{"formula": "Sc2N", "sg": "P63mc", "case": "(11-20) in-plane biaxial strain of +1.2%", "xc": "DFT (r2SCAN)", "lowest optical phonon at the zone centre (negative if imaginary) [cm⁻¹]": 53.70}
{"formula": "chalcostibite CuSbS2", "expt.": "thermal conductivity 1.5 W/(m K) (300 K)", "xc": "DFT (r2SCAN)", "lowest optical phonon at the zone centre (negative if imaginary) [cm⁻¹]": 35.18, "mean lattice thermal conductivity at 300 K [W/(m K)]": 3.156, "mean lattice thermal conductivity at 300 K with a single isotope of each element [W/(m K)]": 3.165}
{"formula": "Pd3Ru", "sg": "Pm-3m", "xc": "PET-OMat-S (machine-learned potential)", "lowest optical phonon at the zone centre (negative if imaginary) [cm⁻¹]": 141.9}
{"formula": "ZnPtY2", "sg": "Amm2", "xc": "DFT-PBEsol", "lowest optical phonon at the zone centre (negative if imaginary) [cm⁻¹]": 96.30, "electron-phonon coupling constant λ": 0.421, "electrons' mean free path at 300 K [nm]": 4.911}
{"formula": "BCl3", "sg": "P63/m", "case": "under 4 GPa pressure", "xc": "rVV10", "lowest optical phonon at the zone centre (negative if imaginary) [cm⁻¹]": 73.28}
{"formula": "Ca4N2ClI", "sg": "R-3m", "case": "+2.4% biaxial strain in the (11-20) plane, other dimensions held", "xc": "hybrid DFT (HSE06)", "lowest optical phonon at the zone centre (negative if imaginary) [cm⁻¹]": 53.02}
{"formula": "Ti2HfC", "sg": "Cmmm", "xc": "MACE-MPA-0 (machine-learned potential)", "lowest optical phonon at the zone centre (negative if imaginary) [cm⁻¹]": 95.09}
{"formula": "cubic BN", "case": "+2.25% shear deformation between [110] and [001]", "xc": "AM05", "lowest optical phonon at the zone centre (negative if imaginary) [cm⁻¹]": 1023}
{"formula": "Fe5W", "sg": "P-62m", "case": "fixed WNi5 cell", "xc": "DFT (r2SCAN)", "remark": "doubtful", "lowest optical phonon at the zone centre (negative if imaginary) [cm⁻¹]": -134.9}
{"formula": "NiNb4", "sg": "Fmmm", "case": "under 12 GPa pressure", "xc": "DFT-PBEsol", "lowest optical phonon at the zone centre (negative if imaginary) [cm⁻¹]": 80.64}
{"formula": "Ta3Cr", "sg": "P4/mmm", "case": "+2% biaxial strain in the (100) plane", "xc": "PET-OMat-S (machine-learned potential)", "lowest optical phonon at the zone centre (negative if imaginary) [cm⁻¹]": 88.21}
{"formula": "ordered Ga0.5Al0.5P0.5As0.5", "sg": "R3m", "case": "uniaxially strained by -1% along [0001]", "xc": "DFT-PBEsol", "lowest optical phonon at the zone centre (negative if imaginary) [cm⁻¹]": 70.56}
{"formula": "Ga2AlZr", "sg": "P4/mmm", "xc": "hybrid DFT (HSE06)", "lowest optical phonon at the zone centre (negative if imaginary) [cm⁻¹]": 121.9}
{"formula": "NaCl-type InTe", "case": "uniaxially strained by -3% along [111], zero transverse strain", "xc": "DFT (r2SCAN)", "lowest optical phonon at the zone centre (negative if imaginary) [cm⁻¹]": 89.92}
{"formula": "Te2SeSO8", "sg": "Cm", "case": "(010) in-plane biaxial strain of +1%", "xc": "DFT (r2SCAN)", "lowest optical phonon at the zone centre (negative if imaginary) [cm⁻¹]": -80.75, "mean electronic relative permittivity": 4.159, "long-wavelength refractive index (mean over directions)": 2.039}
{"formula": "AlGa6P3Sb4", "sg": "R3m", "xc": "PET-OMAD-S (machine-learned potential)", "lowest optical phonon at the zone centre (negative if imaginary) [cm⁻¹]": 27.90, "mean lattice thermal conductivity at 300 K [W/(m K)]": 11.81, "lattice thermal conductivity across the c axis at 300 K [W/(m K)]": 13.19, "lattice thermal conductivity along the c axis at 300 K [W/(m K)]": 9.032, "mean lattice thermal conductivity at 300 K with a single isotope of each element [W/(m K)]": 12.01}
{"formula": "Hg3S2Se", "sg": "R3m", "xc": "SevenNet-0 (machine-learned potential)", "lowest optical phonon at the zone centre (negative if imaginary) [cm⁻¹]": 20.05}
{"formula": "SnPd3Mg2", "sg": "P-3m1", "xc": "DFT-PBEsol", "lowest optical phonon at the zone centre (negative if imaginary) [cm⁻¹]": 84.60, "resistivity from phonons at 300 K (in the basal plane) [μΩ cm]": 8.806, "resistivity from phonons at 300 K (along c) [μΩ cm]": 8.330, "electron-phonon coupling constant λ": 0.333, "electrons' mean free path at 300 K [nm]": 13.04}
{"formula": "In5NP3As", "sg": "R3m", "xc": "MACE-MPA-0 (machine-learned potential)", "lowest optical phonon at the zone centre (negative if imaginary) [cm⁻¹]": 34.56}
{"formula": "ZrLaSbO6", "sg": "P312", "xc": "DFT (r2SCAN)", "lowest optical phonon at the zone centre (negative if imaginary) [cm⁻¹]": 95.83, "mean lattice thermal conductivity at 300 K [W/(m K)]": 5.609, "lattice thermal conductivity across the c axis at 300 K [W/(m K)]": 5.987, "lattice thermal conductivity along the c axis at 300 K [W/(m K)]": 4.854, "mean lattice thermal conductivity at 300 K with a single isotope of each element [W/(m K)]": 5.629}
{"formula": "Ti4CSb2N", "sg": "P-3m1", "xc": "PET-OMAD-S (machine-learned potential)", "lowest optical phonon at the zone centre (negative if imaginary) [cm⁻¹]": 82.04}
{"formula": "Mo3As", "sg": "Pm-3n", "xc": "DFT (r2SCAN)", "lowest optical phonon at the zone centre (negative if imaginary) [cm⁻¹]": 94.09, "electron-phonon coupling constant λ": 0.776, "electrons' mean free path at 300 K [nm]": 3.849}
{"formula": "ordered HgS0.25Te0.75", "sg": "P3m1", "xc": "Stillinger-Weber (force field)", "lowest optical phonon at the zone centre (negative if imaginary) [cm⁻¹]": 26.81}
{"formula": "ZnTi4", "sg": "I4/mmm", "case": "(100) in-plane biaxial strain of -1.2%", "xc": "DFT-PBEsol", "lowest optical phonon at the zone centre (negative if imaginary) [cm⁻¹]": 109.1}